| Formula | Symmetry | System | Theory | Remark | Result | measured |
|---|---|---|---|---|---|---|
| ordered Sn0.25Si0.75 | P3m1 | shear strain of +3% between the [11-20] and [0001] directions | r²SCAN | - | calculated bandgap energy 0.00 eV | - |
| ordered W0.5Mo0.5Se2 | - | 2D slab, uniaxial Δa/a0 = +1.5%, with a the shortest lattice vector | GGA-PBE | - | VBM depth below vacuum 5.23 eV | - |
| TiGe | P6_3/mmc | - | GGA-PBE | - | bulk elastic modulus 81 GPa | - |
| FeCoPtNi | Pmmm | - | GGA-PBEsol | - | cell volume per atom 11.9 Å³ per atom | - |
| WMoSTe3 | P3m1 | -2% biaxial strain in the (0001) plane | rev-vdW-DF2 | without LO-TO splitting | highest-frequency Γ mode without LO–TO splitting 400 cm⁻¹ | - |
| SnSSe | - | 2D slab | GGA-PBE | doubtful | E_vac − E_CBM 5.30 eV | - |
| thallium iodide | - | 2D slab, in-plane strain: +3%, biaxial | DFT-LDA | without LO-TO splitting | highest-frequency Γ mode without LO–TO splitting 100 cm⁻¹ | - |
| CaCuV4O12 | P-1 | biaxially strained by +1.5% in the (001) plane | GGA-PBE | doubtful | me* 9.11 m_0 | - |
| PtIn2 | Fm-3m | at 1 GPa | GGA-PBEsol | - | mean density of states in a window of roughly ±0.2 eV centred on EF 0.376 states/eV per atom; average Fermi velocity 11.45 10⁵ m/s | - |
| InB3N4 | R3m | at 3 GPa | GGA-PBE | - | cell volume per atom 8.0 Å³ per atom | - |
| GaB3N3As | Cm | at 3 GPa | DFT-LDA | - | cell volume per atom 10.9 Å³ per atom | - |
| Ba2CaWS6 | I4/m | biaxially strained by -2% in the (001) plane | HSE06@PBE | - | calculated bandgap energy 1.11 eV | - |
| SnSi7C5Ge3 | Pm | +0.75% biaxial strain in the (010) plane | GGA-PBEsol | - | d_max from Ge to its first coordination shell 2.629 Å; lattice strain Δd/d0 of the (010) planes -0.328 % | - |
| trigonal GST-147 | - | biaxially strained by -2% in the (0001) plane | rVV10 | - | cell parameter a 4.290 Å; unit-cell edge length c 24.47 Å; theoretical density 6.186 g/cm3; average nearest-neighbor distance 3.051 Å; shortest bond length from Ge to its first coordination sphere 3.030 Å; d_max from Ge to its first coordination shell 3.030 Å | unstrained GeSb4Te7 (trigonal, P-3m1): a = 4.25, c = 23.852 Å, density 6.503 g/cm³ (calculated from lattice parameters) |
| strontium titanate | Amm2 | - | HSE | - | calculated smallest valence-to-conduction band gap at the same k-point 4.033 eV | SrTiO3 (cubic perovskite, Pm-3m): smallest direct gap 3.77 eV (single crystal, 300 K, spectroscopic ellipsometry) |
| BaPd2P2 | P4/mmm | at 0.5 GPa | GGA-PBE | without LO-TO splitting | highest-frequency Γ mode without LO–TO splitting 327 cm⁻¹ | - |
| InAlO3 | R32 | - | RPBE | doubtful | directional harmonic mean hole mass ⟨1/mh*⟩⁻¹ 1.867 m_0 | - |
| Cu2MnN2 | P-3m1 | - | GGA-PBEsol | - | lowest q = 0 optical phonon frequency ν_opt (minus sign if imaginary) 47.69 cm⁻¹ | - |
| CsCl-type ruthenium aluminide | - | -4.5% uniaxial deformation along [001], cell otherwise fixed | PET-OMAD-S (machine-learned potential) | without LO-TO splitting | highest-frequency Γ mode without LO–TO splitting 351 cm⁻¹ | - |
| TiTa2NbO8 | Imm2 | - | r²SCAN | - | magnetization M 0.16 Bohr magnetons per atom | - |
| Bi2ScAlO6 | P-6m2 | - | GGA-PBEsol | - | cell volume per atom 13.7 Å³ per atom | - |
| Pb3Cd2Se5 | C2/m | biaxially strained by +1% in the (001) plane | HSE06@PBE | - | calculated smallest valence-to-conduction band gap at the same k-point 1.579 eV | - |
| ordered Sn0.5Ge0.25Si0.25O2 | P2/m | biaxially strained by +4.5% in the (001) plane | revPBE+D3(BJ) | - | me* 0.18 m_0 | - |
| BeCdHgSe3 | P3m1 | - | r2SCAN+SOC | - | directional harmonic mean hole mass ⟨1/mh*⟩⁻¹ 0.173 m_0 | - |
| PtCu5 | P-3m1 | - | EAM (force field) | - | cell volume per atom 12.2 Å³ per atom | - |
| Ti8C5 | R-3m | - | SevenNet-0 (machine-learned potential) | - | cell volume per atom 12.5 Å³ per atom | - |
| ordered Hg0.25Zn0.75S0.5Se0.5 | Amm2 | - | GGA-PBEsol | - | cell volume per atom 22.2 Å³ per atom | - |
| Hf2ZrTiO8 | C222 | +4.5% biaxial strain in the (001) plane | GGA-PBEsol | - | ⟨σ∥⟩ (tension positive) 8.138 GPa | - |
| TiMo2ReS8 | P3m1 | constrained to the ZrMo2ReS8 lattice | DFT-LDA | - | maximum site-projected spin moment 0.001 Bohr magnetons | - |
| barium metaplumbate | Imma | -0.5% [100] uniaxial strain | GGA-PBEsol | without LO-TO splitting | highest-frequency Γ mode without LO–TO splitting 595 cm⁻¹ | - |
| VGe2Sb | P3m1 | - | optB88-vdW | - | mean density of states in a window of roughly ±0.4 eV centred on EF 0.663 states/eV per atom | - |
| PbCd2S3 | Imm2 | - | RPBE | - | cell volume per atom 30.3 Å³ per atom | - |